formula; space group; system; functional; remark; result; experiment
GeNb₂S(010) slab; Imm2, no. 44; 5.2-Å-thick slab; PBEsol; -; "mean distance to the nearest neighbour 2.502 Å; distance between the film's outermost nuclei 4.366 Å; shortest distance between two atoms 2.390 Å"; -
B2 YAu; Pm-3m; (110) surface, 5.1 Å film; PBE; -; surface energy 0.94 J/m²; -
titanium monosulfide(11-20) slab; P-6m2, no. 187; 9.6-Å-thick slab; LDA; -; surface energy 2.17 J/m²; -
Na14Mn2O9; P-3; neutral Na vacancy (site 3 of 3), 25-atom cell; r2SCAN; -; largest shift of a host atom 0.479 Å; -
HfTiN2; P-6m2; (11-20) surface, 4.5 Å film; SevenNet-0 (machine-learned potential); -; surface energy 2.26 J/m²; -
AlGa₅N₆; P3m1, no. 156; phosphorus-on-nitrogen substitution (site 2 of 6), substituted fraction x = 1/24; PBEsol; -; "lattice constant a 3.197 Å; lattice constant c 15.62 Å; mean distance from the doped site to its 4 nearest neighbours 2.177 Å; change in volume per atom 2.751 %"; -
In₃SSe₂; Cm, no. 8; atomically thin sheet, 2 layers thick; PBE+D3(BJ); -; ionization energy 5.77 eV; -
GeMnPd(10-10) slab; P-62m, no. 189; 10.2-Å-thick slab; PBEsol; -; work function 4.56 eV; -
NiPdSi₂(100) slab; P2₁, no. 4; 13.5-Å-thick slab; r2SCAN; -; "mean distance to the nearest neighbour 2.352 Å; distance between the film's outermost nuclei 12.46 Å; shortest distance between two atoms 2.304 Å"; -
CdSeTeZn; P3m1, no. 156; -; Stillinger-Weber (force field); -; volume 27.8 Å³ per atom; -
Ni2AlAs; Pmn21; (100) surface, 7.0 Å film; PBE; -; "mean distance to the nearest neighbour 2.338 Å; distance between the film's outermost nuclei 5.611 Å; shortest distance between two atoms 2.310 Å"; -
S₃Se₃Sn₂Zr; Cm, no. 8; atomically thin sheet, 1L nanosheet; r2SCAN+D3(BJ); -; cleavage energy 0.29 J/m²; -
RhRu₂(001) slab; C2/c, no. 15; 6.4-Å-thick slab; PBE; doubtful: it includes the strain energy of another functional's geometry; surface energy 2.43 J/m²; -
Hf₂S₆Zr; -; atomically thin sheet; PBE; -; "theoretical widest gap near the Fermi level 1.244 eV; theoretical gap between filled and empty levels 1.244 eV"; -
CdSeSnTe; R3m, no. 160; neutral tellurium vacancy, 28 atoms per supercell, pure elements as reference; PBEsol; -; formation energy 1.65 eV; -
ordered Sn₀.₅Ge₀.₂₅Si₀.₂₅; -; slab cut parallel to the (010) plane, roughly 8 angstroms thick, using the ordered phase's crystallographic axes, outermost germanium atoms replaced by arsenic; LDA; doubtful; density of states within about 0.2 eV of the Fermi level 0.512 states/eV per atom; -
PtFe; R-3m; (10-10) surface, 3.9 Å film; PBEsol; -; "density of states within about 0.2 eV of the Fermi level 0.974 states/eV per atom; spin polarisation near the Fermi level -53.31 %; largest spin moment on one atom 3.096 μB"; -
Al₆BGaP₈; P1, no. 1; -; r2SCAN+D3(BJ); doubtful: it includes the strain energy of another functional's geometry; formation energy -0.59 eV per atom; -
Ge₂Si₄VW₂(010) slab; Fmmm, no. 69; 15.9-Å-thick slab; PBE; -; "mean distance to the nearest neighbour 2.584 Å; distance between the film's outermost nuclei 15.08 Å; shortest distance between two atoms 2.473 Å"; -
HfS₂Se₂Ti; P2/m, no. 10; atomically thin sheet, 1L nanosheet; r2SCAN; -; work function 5.62 eV; -
CuNb(10-10) slab; P6₃/mmc, no. 194; 3.4-Å-thick slab; PBE; -; theoretical band gap 0.00 eV; -
bismuth selenochloride(010) slab; Pnma, no. 62; 4.2-Å-thick slab; HSE06@PBE; -; ionization energy 6.42 eV; -
ZrTiS4; P-3m1; neutral Zr vacancy, under +1% of biaxial strain in the (0001) plane, 24-atom cell; LDA; doubtful: the moment doesn't fit the electron count, so bands are partly filled on this k-mesh; "net spin moment of the cell 1.801 μB; largest spin moment on one atom 0.301 μB"; -
Pd₅PtSi₃(010) slab; Amm2, no. 38; 5.6-Å-thick slab; PBE; -; work function 4.66 eV; -
gamma-copper(I) iodide(110) slab; -; 10.6-Å-thick slab; r2SCAN; -; surface energy 0.14 J/m²; -
ordered Sc₀.₅In₀.₅N(110) slab; P4/mmm, no. 123; 9.1-Å-thick slab; revPBE; -; electron affinity 3.34 eV; -
BrCsI₅RbSi(010) slab; Imm2, no. 44; 11.9-Å-thick slab; HSE06@PBE; -; theoretical smallest direct gap 1.127 eV; -
Cd₂Te₃Zn(100) slab; Imm2, no. 44; 6.7-Å-thick slab; PBE; -; electron affinity 3.58 eV; -
ClCsO₃(100) slab; Pmn2₁, no. 31; 6.6-Å-thick slab; HSE06@PBE; -; ionization energy 7.42 eV; -
graphite (carbon); P6₃/mmc, no. 194; atomically thin sheet, 2 layers thick; r2SCAN; -; work function 4.35 eV; C (graphene, P63/mmc): work function = 4.6 eV (monolayer)
ordered Ta₁.₅Nb₀.₅O₅; Pmm2, no. 25; rhenium-on-tantalum substitution (7-fold site), substituted fraction x = 1/6; PBE; doubtful: the moment doesn't fit the electron count, so bands are partly filled on this k-mesh; "net spin moment of the cell 1.333 μB; largest spin moment on one atom 0.878 μB"; -
GaLuO₃(001) slab; C2/m, no. 12; 6.0-Å-thick slab; HSE06; -; theoretical smallest direct gap 3.575 eV; -